We ran DFT-LDA on face-centered cubic Pd and found that its volume is 14.2 Å³/atom. Measurements on it find a volume of 14.71 Å³/atom (diffraction). When TaN (P63/mmc) (-1.5% equibiaxial strain in (0001)) is calculated with DFT (PBEsol), the volume is 10.4 Å³/atom. In the lab, unstrained TaN (P63/mmc) shows a volume of 9.89 Å³/atom (diffraction). We ran PET-OMat-S (machine-learned potential) on defect chalcopyrite ZnGa2Se4 (I-4) and found that its volume is 25.1 Å³/atom. We ran PET-MAD-S 1.6 (machine-learned potential) on MgZnO2 (P3m1) (+2% equibiaxial strain in (0001)) and found that its volume is 11.9 Å³/atom.